Computed values

GFN1-xTB (tight binding) predicts that Ti2VMoN4 (Cm) (+2.4% biaxial strain in the (010) plane) has a mean atomic volume of 8.8 Å³ per atom.

DFT (PBEsol) predicts that a sheet of MnNiCl4 has a computed VBM–CBM gap of 0.32 eV.

PBE+D3(BJ) gives CdAsTe₃ (C2/m) ((001) biaxial strain, ε = -2%) a largest As–ligand distance in the first coordination shell of 2.569 Å and a relative change in the (001) interplanar spacing of 1.096 %.

optB88-vdW gives SnWSe4 (P2/m) (at 3 GPa) a near-Fermi-level density of states (DOS, window half-width ≈ 0.2 eV) of 0.359 states/eV per atom.

DFT (PBEsol) predicts that CoNiGeSi (P4mm) (-3% biaxial strain in the (100) plane) has a mean atomic volume of 11.8 Å³ per atom.

PET-OMat-S (machine-learned potential) gives RbMnTe₂ (I-4m2) (+3% equibiaxial strain in (001), other strain components zero) a ΔE vs. the undeformed cell of 8.050 meV/atom and a mean in-plane stress σ∥ (positive = tensile) of 1.158 GPa.

PET-OMat-S (machine-learned potential) gives Cs (Fm-3m) a mean atomic volume of 116.4 Å³ per atom. In experiments on Cs (Im-3m), the volume is 111.66 Å³/atom (78 K, diffraction).

PBE+D3(BJ) predicts that WSSe (P3m1) (+1.5% uniaxial strain along [11-20], other dimensions held) has a harmonic average of the effective mass of holes over crystal directions of 0.722 mₑ.